Simulation summary

| Formula | Space group | System | Functional | Remark | Result | measured |
|---|---|---|---|---|---|---|
| TaTe₂ (tantalum ditelluride) | - | sheet, biaxial in-plane strain ε = +3% | PBE | - | density of states N(E) averaged over approximately E_F ± 0.2 eV 0.897 states/eV per atom; strain energy per atom 21.33 meV/atom; average in-plane stress (tensile positive) 2.714 N/m | - |
| CoSnH3 | Cmcm | +1.5% uniaxial strain along [001] | PBE | - | density of states N(E) averaged over approximately E_F ± 0.2 eV 0.404 states/eV per atom | - |
| Ga₃In₂As₅ | #160 | +2% equibiaxial strain in (0001), other strain components zero | LDA | - | theoretical band gap E_g 0.00 eV | Ga0.6In0.4As (alloy, F-43m): band gap = 0.9 eV (polycrystal, direct, n-type, extrapolated to 0 K, optical absorption) |
| L10 FeNi | - | - | PET-OMat-S (machine-learned potential) | - | G_VRH 84.99 GPa; Young's modulus E in the Hill approximation 218.8 GPa; elastic modulus C11 326.2 GPa; elastic modulus C12 28.81 GPa; elastic modulus C13 140.6 GPa; elastic modulus C33 283.0 GPa | - |
| Sr₂AsF | #123 | -3% (001) biaxial strain | PBEsol | - | average in-plane normal stress (+ tensile, − compressive) -5.104 GPa | - |
| SbVC2 | - | sheet, -1.2% biaxial strain in its plane | PBE | doubtful | electron affinity χ 5.31 eV | - |
| Zr₂Pb₃Se₇ | #139 | - | r²SCAN | doubtful: it includes the strain energy of another functional's geometry | formation energy per atom -0.85 eV per atom | - |
| CdZnCl4 | C2/m | +1.2% biaxial strain in the (100) plane | PBE+D3(BJ) | - | volume per atom 23.4 Å³/atom | - |
| lisitsynite (KBSi₂O₆) | - | pressure: 1.5 GPa | r²SCAN | - | unit cell dimension a 4.662 angstrom; length of lattice vector b 9.881 angstrom; lattice constant c 10.38 angstrom; crystal density 2.807 g cm⁻³; average nearest-neighbor distance 1.643 angstrom; shortest K–neighbor distance in the first coordination shell 2.645 angstrom | KBSi2O6 (P212121): a = 4.704, b = 9.963, c = 10.435 Å (diffraction, on the paper's own axes) |
| CrRe₂ | #164 | - | PBE | - | unit cell dimension a 2.728 angstrom; lattice constant c 6.561 angstrom; crystal density 16.67 g cm⁻³; average nearest-neighbor distance 2.653 angstrom; shortest Cr–neighbor distance in the first coordination shell 2.653 angstrom; distance from Cr to its farthest first-shell neighbor 2.728 angstrom | - |
| Ga₄Mn | #229 | - | PBE | - | volume per atom 17.9 Å³/atom | - |
| Zr₂AlAgO₆ | #123 | - | MACE-MPA-0 (machine-learned potential) | - | lowest q = 0 optical phonon frequency ν_opt (minus sign if imaginary) -337.9 cm-1 | - |
| WSnO₅ | #6 | - | PBE | - | volume per atom 13.8 Å³/atom | - |
| YCoO2S | Pmm2 | at 4.5 GPa | rev-vdW-DF2 | - | volume per atom 12.4 Å³/atom | - |
| cubic perovskite HgCsF₃ | - | - | HSE06@PBE | - | theoretical band gap E_g 2.58 eV | - |
| InAlN2 | Pna21 | +2% uniaxial strain along [010] | GLLB-SC | - | theoretical minimum vertical band gap 2.807 eV | Al0.5In0.5N (alloy, wurtzite, P63mc): optical gap = 2.56 eV (film, sputtered on sapphire, degenerate n-type 10^20-10^21 cm-3, Burstein-Moss shifted) |